Calculated properties

ordered In₀.₅Ga₁.₅AsBi [Pmm2, #25] (in the unit cell of InGa₃As₂Sb₂) was studied in DFT-LDA, where its density of electronic states g(E) within roughly 0.2 eV on either side of the Fermi level equals 0.054 states/eV per atom.
Within MS1, ordered Zn₀.₈Hg₀.₂S₀.₈Te₀.₂ [Cm, #8] (remark: doubtful: it includes the strain energy of another functional's geometry) is found to have a formation energy per atom of -0.6 eV/atom.
NbTiC [R3m, #160] was studied in SevenNet-l3i5 (machine-learned potential), where its elastic stiffness coefficient c44 equals 55.36 GPa, its ν_H equals 0.304, its speed of sound (longitudinal, polycrystalline) equals 5.907 km s⁻¹, its polycrystalline shear wave velocity equals 3.134 km s⁻¹ and its Debye temperature derived from elastic moduli equals 434.6 K.
Within HSE12, Pu₂SOF₂ [I222, #23] is found to have a magnetic moment per atom of 1.7 μB/atom.
Sc₂Pr₂PbO₇ [I4/mmm, #139] was studied in BEEF-vdW, where its density of electronic states g(E) within roughly 0.4 eV on either side of the Fermi level equals 0.661 states/eV per atom, its spin polarization P close to the Fermi level equals 99.88 % and its largest atomic spin magnetic moment equals 1.896 Bohr magnetons.
Within HSE06+D3(BJ), C₁₂H₁₆NiO₂S₈ [P-1, #2] (remark: without LO-TO splitting) is found to have a highest phonon wavenumber at q = 0 (without LO–TO splitting) of 3157 1/cm.
MgGeTeO₆ [P312, #149] was studied in DFT (PBEsol), where its Hill shear modulus equals 72.32 GPa, its VRH-averaged elastic modulus E equals 183.2 GPa, its elastic stiffness coefficient c11 equals 306.7 GPa, its elastic stiffness coefficient c12 equals 128.7 GPa and its elastic stiffness coefficient c13 equals 58.24 GPa.
CoMn₃ [P6₃/mmc, #194] was studied in PET-OMat-S (machine-learned potential), where its formation energy per atom equals -0.1 eV/atom.
Zr4PtCu [I422] (-2% biaxial strain in the (100) plane) was studied in DFT (PBEsol), where its density of electronic states g(E) within roughly 0.2 eV on either side of the Fermi level equals 1.065 states/eV per atom, its strain energy equals 8.350 meV per atom and its average in-plane stress (tensile positive) equals -3.520 GPa.
Within PBEsol+DMFT, Cu₂VGe [I4/mmm, #139] (-1% strain applied along the [110] axis) is found to have a highest long-lived on-site d-electron moment in the paramagnetic (PM) phase of 1.119 Bohr magnetons, a max. instantaneous d moment of 2.196 Bohr magnetons and a m*/m_band of 1.988.
C₁₄H₁₄Cl₂N₂O₄Pt [C2/c, #15] was studied in HSE06+D3, where its volume equals 11 Å³ per atom. In the lab, C14H14Cl2N2O4Pt (C2/c) shows a volume of 10.99 Å³/atom (150 K, diffraction).
Within DFT (PBEsol), GaAlPAs [Pmm2] is found to have a total (electronic + ionic) dielectric constant of 12.